* W3MoTe2Se6 (space group P-6m2), 300 K: r²SCAN+rVV10 lattice thermal conductivity 30 W/(m K), isotopically pure lattice thermal conductivity 32 W/(m K), lattice thermal conductivity in 100 nm grains 13 W/(m K), lattice thermal diffusivity 17 mm²/s, isochoric heat capacity 1.77 MJ/(m³ K), heat capacity weighted anharmonic linewidth percent of frequency 0.28
* NaClO4·2H2O (space group P-1): r²SCAN+rVV10 mean on site force constant (Na) 64 N/m, mean on site force constant (H) 287 N/m, mean on site force constant (Cl) 1324 N/m, mean on site force constant (O) 427 N/m
* calcium silver gallium fluoride (CaAg2GaF8) (space group P2/m): r2SCAN mean phonon frequency (Ag) 114 cm-1, mean phonon frequency (Ca) 211 cm-1, mean phonon frequency (Ga) 249 cm-1, mean phonon frequency (F) 267 cm-1
* KMg(NH)(NH2) (space group Pnma), electrons: HSE06 + spin-orbit coupling Seebeck coefficient at 600 K (doping 1e+18 per cm³) -473 μV/K, Seebeck coefficient at 600 K (doping 1e+19 per cm³) -279 μV/K, Seebeck coefficient at 600 K (doping 1e+20 per cm³) -110 μV/K
* nadorite (PbSbO2Cl): r2SCAN volume 19.0 Å³/atom [experiment: volume 18.69 Å³/atom (diffraction)]
* Mg2Al4Si5O18 (space group Cccm): r2SCAN nearest neighbours (Si–O) 1.58 Å, nearest neighbours (Al–O) 1.71 Å, nearest neighbours (Mg–O) 2.10 Å
* CuBSeS (space group Cc), 300 K: r2SCAN lattice thermal conductivity 8.0 W/(m K), isotopically pure lattice thermal conductivity 8.1 W/(m K), lattice thermal conductivity in 100 nm grains 3.6 W/(m K), lattice thermal diffusivity 3.6 mm²/s, isochoric heat capacity 2.20 MJ/(m³ K), heat capacity weighted anharmonic linewidth percent of frequency 1.6
* intermetallic TaPt3 (space group Pmmn), 300 K: r2SCAN median free path (heat carriers) 12 nm, median speed (heat carriers) 1.6 km/s, median lifetime (heat carriers) 9.8 ps
* cobalt iron sulfide (CoFeS2) (space group Aem2), 600 K: r²SCAN+rVV10 median speed (heat carriers along the best direction) 2.2 km/s, median lifetime (heat carriers along the best direction) 8.8 ps
* La2TiVO6 (space group P21/c): r²SCAN+U mean on site force constant (La) 167 N/m, mean on site force constant (Ti) 331 N/m, mean on site force constant (V) 258 N/m, mean on site force constant (O) 163 N/m
* PdSO4 (space group C2/c), at 600 K: r2SCAN lattice thermal conductivity 3.3 W/(m K), isotopically pure lattice thermal conductivity 3.3 W/(m K), lattice thermal conductivity in 100 nm grains 2.6 W/(m K), lattice thermal diffusivity 1.3 mm²/s, isochoric heat capacity 2.51 MJ/(m³ K), heat capacity weighted anharmonic linewidth percent of frequency 5.4
* ScSbSe3 (space group R3m), 300 K: r²SCAN+rVV10 frequency below which heat is carried (50%) 38 cm-1, frequency below which heat is carried (90%) 96 cm-1
* Th(SeO3)2 (space group P21/c): r2SCAN (remark: without LO-TO splitting) highest zone-center phonon 858 cm-1
* PdSiSe3 (space group C2/m), electron transport: HSE06 + spin-orbit coupling Seebeck coefficient at 600 K (doping 1e+18 per cm³) -569 μV/K, Seebeck coefficient at 600 K (doping 1e+19 per cm³) -373 μV/K, Seebeck coefficient at 600 K (doping 1e+20 per cm³) -192 μV/K, Seebeck coefficient at 600 K (doping 1e+21 per cm³) -77 μV/K
* Ca2GaGeP (space group P21/m), electrons: HSE06 + spin-orbit coupling highest power factor over relaxation time (300 K) 17 ×10¹⁰ W/(m K² s), highest power factor over relaxation time (600 K) 38 ×10¹⁰ W/(m K² s), highest power factor over relaxation time (900 K) 51 ×10¹⁰ W/(m K² s)
* platinum tin selenide (PtSnSe) (space group Pca2_1), 600 K: r2SCAN cubic forces at classical thermal displacements percent of harmonic 21, four phonon percent of heat carrying phonons scattering 6, tunnelling percent of conductivity 2